Cu2LaMg2 (I4/mmm)
functional: r2SCAN+SOC
average volume per atom: 21 A^3/atom

Pb2Sn2S3Se (Cm)
functional: PET-OMat-S (machine-learned potential)
heat of formation: -0.5 eV/atom

CoZr2 (I4/mcm)
functional: r2SCAN+rVV10
average volume per atom: 18 A^3/atom
expt.: volume 18.62 Å³/atom (diffraction)

YSeCl (F-43m), on the lattice of LaSeCl
functional: DFT (r2SCAN)
strong-absorption edge at α = 10 × 10⁴ cm⁻¹: 3.428 eV
power reflection coefficient at 589 nm: 18.29 %
refractive index at a wavelength of 589 nm: 2.494
optical extinction coefficient at a wavelength of 589 nm: 0.000
refractive index at a wavelength of 193 nm: 1.745
optical extinction coefficient at a wavelength of 193 nm: 1.159

cubic zirconium mononitride, +3% biaxial strain in the (111) plane
functional: TM
average volume per atom: 12 A^3/atom
expt.: unstrained ZrN (Fm-3m): volume 11.99 Å³/atom (diffraction)

InCu6Li (P-6m2)
functional: DFT (PBEsol)
C33: 231.0 GPa
C44: 37.76 GPa
VRH Poisson's ratio: 0.334
polycrystalline P-wave velocity: 4.650 km/s
transverse elastic wave velocity in the polycrystal: 2.324 km/s
ΘD (elastic): 332.6 K

GeSi2 (P-3m1), +1% biaxial strain in the (0001) plane
functional: DFT (r2SCAN)
a: 3.934 Å
lattice constant c: 9.501 Å
volumetric mass density: 3.358 g/cm^3
average nearest-neighbor distance: 2.381 Å
smallest first-neighbour distance of silicon: 2.344 Å
d_max from Si to its first coordination shell: 2.408 Å

AlIr2Mg2 (Immm)
functional: DFT (r2SCAN)
λep: 0.214
electron mean free path (EMFP) at 300 K: 14.71 nm

Ni3Co2Ti3 (P-62m)
functional: r2SCAN+rVV10
average volume per atom: 12 A^3/atom

Al2Cs2P2S (C2/m)
functional: hybrid DFT (HSE06)
remark: without LO-TO splitting
ω_max(Γ): 438 1/cm

SnGaKS4 (I-4)
functional: hybrid DFT (HSE06)
calculated Eg (direct): 3.536 eV
expt.: SnGaKS4 (cubic, Pa-3): band gap 2.1 eV

rhombohedral potassium niobium oxide
functional: vdW-DF
average volume per atom: 14 A^3/atom
expt.: KNbO3 (P4mm): volume 12.98 Å³/atom (diffraction)